compound  symmetry  system  method  remark  result  experiment
zinc-blende ZnO  -  uniaxially strained by -2.4% along [110]  optB86b-vdW  -  minimum optical phonon frequency ω_min at the Γ point (imaginary modes negative) 374.9 cm-1  -
Sr2Mg2CdAgSn4  C222, orthorhombic  -  r²SCAN  -  average volume per atom 27 A^3/atom  -
Si5C3  R3m  +1% uniaxial strain along [0001]  LDA  -  computed electronic band gap 0.0 eV  -
ReRh2  Cmcm  +2% biaxial strain in the (010) plane  SevenNet-0 (machine-learned potential)  without LO-TO splitting  highest optical phonon frequency at Γ 202 cm-1  -
rhombohedral Bi  R-3m  -1.6% biaxial strain in the (11-20) plane  GGA-PBEsol  -  density of states within about 0.2 eV of the Fermi energy 0.094 states/eV per atom; E(ε) − E(0) 3.977 meV per atom; mean in-plane stress (negative in compression) -1.232 GPa  -
BaIrRhO6  P312, trigonal  uniaxially strained by +0.5% along [0001]  HSE  without LO-TO splitting  highest optical phonon frequency at Γ 724 cm-1  -
ScRh2PtB  P4/mmm, tetragonal  -  optB88-vdW  -  computed electronic band gap 0.0 eV  -
L10 PdCu  P4/mmm  -  r²SCAN  doubtful  density of states within about 0.4 eV of the Fermi energy 1.021 states/eV per atom  -
In5P2As3  Cm  at 3 GPa  GGA-PBEsol  -  minimum optical phonon frequency ω_min at the Γ point (imaginary modes negative) 43.46 cm-1  -
BSeF  Amm2, orthorhombic  -  PET-MAD-S 1.6+D3(BJ) (machine-learned potential)  -  average volume per atom 20 A^3/atom  -
Ga2Al3As5  Imm2  -  GGA-PBEsol  -  isotropic aggregate V_S 3.071 km/s; Debye temperature Θ_D from the average sound velocity 358.2 K  -
Al2NP  R3m, rhombohedral  (0001)-plane biaxial strain: -2.4%  r2SCAN+rVV10  -  average volume per atom 14 A^3/atom  -
AsSb3Se3Te3  Pm, monoclinic  -  HSE  -  computed electronic band gap 0.5 eV  -
Na2HOBr  P21/m, monoclinic  -  LDA  -  m_e* 0.34 m₀  -
RbLiBr2  Immm, orthorhombic  uniaxially strained by +0.75% along [100]  GGA-PBEsol  without LO-TO splitting  highest optical phonon frequency at Γ 370 cm-1  -
SrCO3  R3m, rhombohedral  uniaxially strained by +1% along [1-100]  HSE  -  average volume per atom 13 A^3/atom  unstrained SrCO3 (Pnma): volume = 12.84 Å³/atom (diffraction)
Sr3PBr3  Pm-3m, cubic  in the Ca3PBr3 lattice  r²SCAN  -  computed electronic band gap 1.4 eV  -
ThOHCl  R-3m, rhombohedral  -  vdW-DF2  -  computed electronic band gap 3.6 eV  -
YTaO4  Cmc21, orthorhombic  -  HSE  -  average volume per atom 13 A^3/atom  YTaO4 (P2/c): volume = 12.22 Å³/atom (diffraction)
CsRbK2I4  P2/m, monoclinic  pressurized to 1 GPa  GGA-PBEsol  without LO-TO splitting  highest optical phonon frequency at Γ 128 cm-1  -
Rb2CaThS4  P2/m, monoclinic  -  GGA-PBEsol  -  enthalpy of formation -1.8 eV/atom  -
Ba2ZrGeO6  Fm-3m, cubic  in the Ba2ZrSnO6 lattice  PBE0-1/3  -  computed min. direct gap 6.145 eV  -
InGa2AlAs4  I-4, tetragonal  -  r²SCAN  without LO-TO splitting  highest optical phonon frequency at Γ 344 cm-1  -
Fr2CsCuF6  Fm-3m, cubic  -  GGA-PBEsol  -  magnetic moment 0.2 μB/atom  -